Simulation summary

Within r²SCAN, orthorhombic IrRh14Zn (Amm2, orthorhombic) is found to have an enthalpy of formation of 0.0 eV per atom.
hexagonal InZn3Zr5 (P63/mcm, hexagonal) was studied in r²SCAN, where its enthalpy of formation equals -0.2 eV per atom.
Within r2SCAN+rVV10, monoclinic C11H13N3O3 (P21, monoclinic) is found to have an enthalpy of formation of -0.2 eV per atom.
hexagonal Ge3MnSr (P63/mmc, hexagonal) was studied in r²SCAN, where its enthalpy of formation equals -0.3 eV per atom.
Within r²SCAN, tetragonal Ag2AlCu (P4mm, tetragonal) is found to have an enthalpy of formation of -0.1 eV per atom.
C8H6N2O2 (P-1) was studied in r2SCAN+rVV10, where its enthalpy of formation equals -0.1 eV per atom.
monoclinic MgPtSn2 (P21/m, monoclinic) was studied in r²SCAN, where its enthalpy of formation equals -0.4 eV per atom.
Ti2TcRu (Fm-3m) was studied in r²SCAN, where its enthalpy of formation equals -0.7 eV per atom.
Within r²SCAN, hexagonal MnPtGa (P63/mmc) is found to have an enthalpy of formation of -0.7 eV per atom.
Rb2Ac2USe6 (C2/m) was studied in r2SCAN+rVV10, where its enthalpy of formation equals -1.9 eV per atom.
monoclinic Pt5Y4Zn (C2/m, monoclinic) was studied in r²SCAN, where its enthalpy of formation equals -1.2 eV per atom.
Within r2SCAN+rVV10, CsDySnI6 (P312) is found to have an enthalpy of formation of -1.3 eV per atom.
Within r²SCAN, tetragonal CaHfNi2 (P4/mmm, tetragonal) is found to have an enthalpy of formation of -0.3 eV per atom.
monoclinic Hg2MnSe6Ta2 (C2/m, monoclinic) was studied in r2SCAN+rVV10, where its enthalpy of formation equals -0.6 eV per atom.
Within r²SCAN, orthorhombic Al4LaRh (Cmcm, orthorhombic) is found to have an enthalpy of formation of -0.7 eV per atom.
Ni2ZrAl (Fm-3m) was studied in r²SCAN, where its enthalpy of formation equals -0.6 eV per atom.
Sr4CaPd2 (Ima2) was studied in r²SCAN, where its enthalpy of formation equals -0.3 eV per atom.
trigonal Cl6PuRb (P-31c, trigonal) was studied in r2SCAN+U, where its enthalpy of formation equals -1.8 eV per atom.
When InNi2Ti (Fm-3m) is measured, the formation enthalpy is -114 kJ/mol, or -0.295 eV per atom (by high-temperature direct reaction calorimetry). Within r²SCAN, tetragonal InNi2Ti (P4/mmm, tetragonal) is found to have an enthalpy of formation of -0.3 eV per atom.
Sr2CuZn4Ge3 (P-4m2) was studied in r²SCAN, where its enthalpy of formation equals -0.4 eV per atom.
NiRh5Al6 (Immm) was studied in r²SCAN, where its enthalpy of formation equals -1.1 eV per atom.
Ba3Pb5 (Cmcm) was studied in r²SCAN, where its enthalpy of formation equals -0.7 eV per atom.
Within r²SCAN, trigonal Rh5Te8 (P-3m1, trigonal) is found to have an enthalpy of formation of -0.4 eV per atom.
monoclinic CeLaNiSe4 (P21/m, monoclinic) was studied in r²SCAN, where its enthalpy of formation equals -1.7 eV per atom.